DFT results

cubic sodium bismuthide
functional: PBE0
computed widest gap near the Fermi level: 0.996 eV
computed gap between filled and empty levels: 0.996 eV
measured: Na3Bi (P63/mmc): band gap 0.3 eV (film, 2 layers, 5 K, scanning tunnelling spectroscopy)